Computed values

When ScTi2O5 (space group Cc) is calculated with r2SCAN+U, the calculated smallest valence-to-conduction band separation at the same k-point is 0.76 eV.
In experiments on La2Se3 (I-43d), the band gap is 2.3 eV. We ran DFT-HSE06 on dilanthanum triselenide (space group P$\bar{3}$m1, No. 164) and found that its calculated smallest valence-to-conduction band separation at the same k-point is 2.52 eV and its calculated electronic band gap E$_{g}$ with SOC included is 2.49 eV.
We ran DFT-HSE06 on Cs$_{2}$NaLuBi$_{2}$ (space group Ibam, No. 72) and found that its calculated smallest valence-to-conduction band separation at the same k-point is 1.74 eV, its calculated electronic band gap E$_{g}$ with SOC included is 1.13 eV and its calculated lowest direct bandgap including spin-orbit interaction is 1.42 eV.
When ZnIn2S4 (P63mc) is measured, the band gap is 2.5 eV (hexagonal, powder, 300 K, UV-Vis diffuse reflectance). When ZnIn2S4 (space group P63mc) is calculated with DFT-HSE06, the calculated smallest valence-to-conduction band separation at the same k-point is 1.08 eV and the calculated electronic band gap E$_{g}$ with SOC included is 1.07 eV.
When KNaSnF$_{6}$ (space group Pna2$_{1}$, No. 33) is calculated with DFT-HSE06, the calculated smallest valence-to-conduction band separation at the same k-point is 7.92 eV, the calculated electronic band gap E$_{g}$ with SOC included is 7.88 eV and the calculated lowest direct bandgap including spin-orbit interaction is 7.92 eV.
When SrCa$_{2}$PbCl$_{8}$ (space group P2/m, No. 10) is calculated with DFT-HSE06, the calculated smallest valence-to-conduction band separation at the same k-point is 5.53 eV, the calculated electronic band gap E$_{g}$ with SOC included is 4.52 eV and the calculated lowest direct bandgap including spin-orbit interaction is 4.59 eV.
We ran DFT-HSE06 on Ba$_{2}$CrTaS$_{6}$ (space group Fm$\bar{3}$m, No. 225) and found that its calculated smallest valence-to-conduction band separation at the same k-point is 1.26 eV and its calculated electronic band gap E$_{g}$ with SOC included is 1.13 eV.
When K$_{3}$TlTe$_{4}$ (space group Immm, No. 71) is calculated with DFT-HSE06, the calculated smallest valence-to-conduction band separation at the same k-point is 0.66 eV, the calculated electronic band gap E$_{g}$ with SOC included is 0.23 eV and the calculated lowest direct bandgap including spin-orbit interaction is 0.48 eV.
When La3UO6Cl3 (space group P63/m) is calculated with DFT-HSE06, the calculated smallest valence-to-conduction band separation at the same k-point is 3.15 eV, the calculated electronic band gap E$_{g}$ with SOC included is 3.01 eV and the calculated lowest direct bandgap including spin-orbit interaction is 3.01 eV.
When Rb$_{5}$TaS$_{4}$F$_{2}$ (space group Amm2, No. 38) is calculated with r2SCAN+rVV10, the calculated smallest valence-to-conduction band separation at the same k-point is 3.37 eV and the calculated electronic band gap E$_{g}$ with SOC included is 3.34 eV.
We ran DFT-HSE06 on K2BiInO4 (space group P2/m) and found that its calculated smallest valence-to-conduction band separation at the same k-point is 3.36 eV, its calculated electronic band gap E$_{g}$ with SOC included is 2.37 eV and its calculated lowest direct bandgap including spin-orbit interaction is 3.06 eV.
When Bi2MnCl8 (space group C2/m) is calculated with DFT-HSE06, the calculated smallest valence-to-conduction band separation at the same k-point is 3.50 eV and the calculated electronic band gap E$_{g}$ with SOC included is 2.67 eV.
We ran DFT-HSE06 on C16H18N4S2 (space group P21/c) and found that its calculated smallest valence-to-conduction band separation at the same k-point is 3.04 eV and its calculated electronic band gap E$_{g}$ with SOC included is 3.03 eV.
We ran DFT-HSE06 on KMgP$_{3}$O$_{9}$ (space group P$\bar{6}$c2, No. 188) and found that its calculated smallest valence-to-conduction band separation at the same k-point is 7.24 eV and its calculated electronic band gap E$_{g}$ with SOC included is 7.01 eV.
We ran DFT-HSE06 on Cs$_{2}$CuCmBr$_{6}$ (space group Fm$\bar{3}$m, No. 225) and found that its calculated smallest valence-to-conduction band separation at the same k-point is 4.05 eV and its calculated electronic band gap E$_{g}$ with SOC included is 3.51 eV.
Experiment gives Sr2Sb2O2S3 (P21/c) a band gap of 2.44 eV (powder, diffuse reflectance). When Sr$_{2}$Sb$_{2}$O$_{2}$S$_{3}$ (space group C2/m, No. 12) is calculated with GW (G0W0@r2SCAN), the calculated smallest valence-to-conduction band separation at the same k-point is 2.04 eV, the renormalisation factor Z at the valence-band maximum is 0.77, the QP renormalization factor Z$_{CBM}$ is 0.79, the calculated electronic band gap E$_{g}$ with SOC included is 1.88 eV and the calculated lowest direct bandgap including spin-orbit interaction is 1.99 eV.
When Cs$_{3}$NiCl$_{5}$ (space group P$\bar{1}$, No. 2) is calculated with DFT-HSE06, the calculated smallest valence-to-conduction band separation at the same k-point is 3.83 eV.
When La4O4S3 (space group Amm2) is calculated with DFT-HSE06, the calculated smallest valence-to-conduction band separation at the same k-point is 3.39 eV and the calculated electronic band gap E$_{g}$ with SOC included is 3.39 eV.
When BaV$_{3}$O$_{8}$ (space group P2$_{1}$/m, No. 11) is calculated with DFT-HSE06, the calculated smallest valence-to-conduction band separation at the same k-point is 3.07 eV.
When Ag$_{3}$VS$_{4}$ (space group Pmn2$_{1}$, No. 31) is calculated with DFT-HSE06, the calculated smallest valence-to-conduction band separation at the same k-point is 1.69 eV and the calculated electronic band gap E$_{g}$ with SOC included is 1.39 eV.
We ran GW (G0W0@HSE06) on scandium sesquitelluride (space group C2/m, No. 12) and found that its calculated smallest valence-to-conduction band separation at the same k-point is 1.91 eV, its renormalisation factor Z at the valence-band maximum is 0.79 and its QP renormalization factor Z$_{CBM}$ is 0.76.
We ran DFT-HSE06 on RaNbF6 (space group C2/m) and found that its calculated smallest valence-to-conduction band separation at the same k-point is 2.30 eV.
We ran DFT-HSE06 on NiSc2GeO6 (space group R3) and found that its calculated smallest valence-to-conduction band separation at the same k-point is 5.41 eV.
Experimentally, LaAlO3 (R-3c) has a band gap of 5.6 eV (single crystal, optical measurement). Experimentally, LaAlO3 (perovskite, R-3c) has a band gap of 5.6 eV. We ran DFT-HSE06 on lanthanum aluminum oxide (space group Imma, No. 74) and found that its calculated smallest valence-to-conduction band separation at the same k-point is 5.20 eV and its calculated electronic band gap E$_{g}$ with SOC included is 5.13 eV.
We ran DFT-HSE06 on Y$_{2}$BiH$_{3}$ (space group C2/m, No. 12) and found that its calculated smallest valence-to-conduction band separation at the same k-point is 0.60 eV, its calculated electronic band gap E$_{g}$ with SOC included is 0.13 eV and its calculated lowest direct bandgap including spin-orbit interaction is 0.41 eV.
When RaCuFeF$_{7}$ (space group C2, No. 5) is calculated with DFT-HSE06, the calculated smallest valence-to-conduction band separation at the same k-point is 4.30 eV and the calculated electronic band gap E$_{g}$ with SOC included is 4.29 eV.
We ran DFT-HSE06 on Al5P3Se3 (space group Pmm2) and found that its calculated smallest valence-to-conduction band separation at the same k-point is 1.75 eV and its calculated electronic band gap E$_{g}$ with SOC included is 1.67 eV.
We ran DFT-r2SCAN on PaSbH2 (space group R-3m) and found that its calculated smallest valence-to-conduction band separation at the same k-point is 0.70 eV and its calculated electronic band gap E$_{g}$ with SOC included is 0.34 eV.
We ran DFT-HSE06 on MnN$_{2}$O$_{2}$ (space group P2$_{1}$/m, No. 11) and found that its calculated smallest valence-to-conduction band separation at the same k-point is 4.00 eV.
When La4N2Se3 (space group C2/c) is calculated with DFT-HSE06, the calculated smallest valence-to-conduction band separation at the same k-point is 2.41 eV and the calculated electronic band gap E$_{g}$ with SOC included is 2.37 eV.
We ran DFT-HSE06 on Ca$_{4}$V$_{2}$O$_{9}$ (space group P$\bar{3}$c1, No. 165) and found that its calculated smallest valence-to-conduction band separation at the same k-point is 3.68 eV and its calculated electronic band gap E$_{g}$ with SOC included is 3.65 eV.
When MgCuO₂ (space group Cmme, #67) is calculated with DFT-HSE06, the calculated smallest valence-to-conduction band separation at the same k-point is 3.07 eV.